Calculated properties

Q: What does HISS+SOC give for a 2D sheet of Hf2S3Se (Pm) (3 layers)?
A: The calculated smallest direct gap is 1.962 eV and the hole mass (harmonic mean over directions) is 0.243 m_e.

Q: What does HLE17 give for InBiSe2 (R3m)?
A: The calculated smallest direct gap is 0.885 eV.

Task: estimate the PBEsol result for the (11-20) surface of Ca4N2ClI (R-3m) (7.4 Å film).
Answer: calculated smallest direct gap 1.343 eV

Task: estimate the r2SCAN result for the (110) surface of Ca2V2O7 (C2/m) (5.6 Å film).
Answer: calculated smallest direct gap 3.584 eV
In the lab, bulk Ca2V2O7 (P-1) shows a band gap of 2.67 eV (powder, UV-visible absorption edge).

Task: estimate the OFR2 result for MgHg2Se3 (Imm2).
Answer: calculated smallest direct gap 0.237 eV

Q: What does HSE06 give for the (100) surface of Y2Sc3GaN6 (C2/m) (13.7 Å film)?
A: The calculated smallest direct gap is 1.412 eV.

Task: estimate the HSE06 result for ZrTiGe2O8 (Cmm2).
Answer: calculated smallest direct gap 3.621 eV

Q: What does HSEsol give for the (110) surface of Al3PAsSb (C2221) (11.0 Å film)?
A: The calculated smallest direct gap is 1.055 eV.